{"formula": "Ca2P2Se6", "sg": "P21/c", "xc": "r2SCAN meta-GGA", "average volume per atom [Å³/atom]": 25.3, "experiment": "volume = 24.90 Å³/atom (diffraction)"}
{"formula": "NiMnF4", "sg": "P21/c, No. 14", "xc": "r2SCAN+U", "heat of formation [eV/atom]": -2.61}
{"formula": "NiMn2Se4", "sg": "C2/m, No. 12", "xc": "r2SCAN+rVV10", "largest atomic magnetic moment [μ_B]": 3.84, "magnetic polarization J [T]": 0.52, "magnitude of the spin polarization at the Fermi level [%]": 93, "energy by which FM order is favored over the best competing order [meV per magnetic atom]": -24.4}
{"formula": "ThCr2Si2-type LaCo2P2", "sg": "I4/mmm, No. 139", "xc": "DFT (PBE)", "largest atomic magnetic moment [μ_B]": 0.44, "magnetic polarization J [T]": 0.13, "magnitude of the spin polarization at the Fermi level [%]": 37, "energy by which FM order is favored over the best competing order [meV per magnetic atom]": 0.0, "experiment": "ordered moment = 0.46 μB (single crystal, for Co, 2 K, spontaneous magnetisation per Co), saturation moment per atom = 0.16 μB"}
{"formula": "TlV2O5", "sg": "Cc, No. 9", "xc": "r2SCAN meta-GGA", "calculated E_g [eV]": 1.18}
{"formula": "L12 Ti3Al", "sg": "Pm-3m, No. 221", "xc": "DFT (PBE)", "ρ_calc [g/cm3]": 4.26, "formation energy with respect to competing phases [meV atom⁻¹]": 19, "cohesive energy per atom [eV/atom]": 5.08, "N(E_F) [per eV per atom]": 1.02, "experiment": "Ti3Al (P63/mmc): density = 4.3 g/cm³ (stoichiometric binary)"}
{"formula": "Sc2GeCl2", "sg": "R-3m, No. 166", "xc": "rev-vdW-DF2", "ρ_calc [g/cm3]": 3.49, "formation energy with respect to competing phases [meV atom⁻¹]": -13, "N(E_F) [per eV per atom]": 0.27}
{"formula": "GaTaF6", "sg": "R-3", "xc": "r2SCAN+U", "magnetic moment per atom [μ_B/atom]": 0.00}
{"formula": "Th7C5", "sg": "Immm, No. 71", "xc": "r2SCAN meta-GGA", "shear modulus μ [GPa]": 34, "Young's modulus [GPa]": 89}
{"formula": "RbFeBeAs2", "sg": "Cccm, No. 66", "xc": "r2SCAN+rVV10", "average volume per atom [Å³/atom]": 21.5}
{"formula": "Co2BeSi", "sg": "Fm-3m, No. 225", "xc": "r2SCAN meta-GGA", "ρ_calc [g/cm3]": 6.85, "formation energy with respect to competing phases [meV atom⁻¹]": -53, "cohesive energy per atom [eV/atom]": 4.98, "N(E_F) [per eV per atom]": 0.28}
{"formula": "CsLuI2Cl2", "sg": "Cmcm", "xc": "r2SCAN+rVV10", "average volume per atom [Å³/atom]": 44.4}